First-principles data

When CdSnO3 (space group C2/m) (+2.4% uniaxial strain along [010], other dimensions held) is calculated with TPSS, the calculated min. direct gap is 0.922 eV. Measurements on unstrained CdSnO3 (Pnma) find a band gap of 3.0 eV (powder).
We ran HSE06@PBE on tetragonal Sn2GeSiO8 (space group I-4) ((110) biaxial strain, ε = +1.6%) and found that its calculated min. direct gap is 3.235 eV.
When rhombohedral Mg2SSe (space group R3m) is calculated with PBE, the calculated min. direct gap is 2.636 eV.
When a 2D sheet of indium monosulfide is calculated with PBE+SOC, the calculated min. direct gap is 2.219 eV.
When triclinic lithium orthogermanate (space group P-1) ((001) biaxial strain, ε = +2%) is calculated with PBE0@PBE, the calculated min. direct gap is 6.655 eV.
When Hf3ZrS8 (space group Amm2) is calculated with PBEsol, the calculated min. direct gap is 0.675 eV.
When tetragonal InSi2TaO8 (space group I-4m2) is calculated with HSE06@PBE, the calculated min. direct gap is 5.864 eV.
We ran r²SCAN on zinc-blende cadmium selenide and found that its calculated min. direct gap is 1.019 eV. As measured, it has a band gap of 1.7 eV (sphalerite, 300 K, direct).
When zinc-blende CdS (space group F-43m) is calculated with GW (G0W0@PBE), the calculated min. direct gap is 2.173 eV. In experiments on it, the band gap is 2.42 eV (sphalerite, 298 K).
When rhombohedral Al7PAs5Sb (space group R3m) is calculated with HSE03, the calculated min. direct gap is 1.310 eV.
We ran r2SCAN+rVV10 on monoclinic Sn3MgO4 (space group Cm) (under uniaxial strain of +2.4% in the [001] direction) and found that its calculated min. direct gap is 1.655 eV.
When trigonal WSSe (space group P-3m1) is calculated with GW (G0W0@PBE) (remark: doubtful), the calculated min. direct gap is 2.175 eV. In the lab, WSSe (alloy, P63/mmc) shows an optical gap of 1.77 eV (1 layer, micro-photoluminescence peak).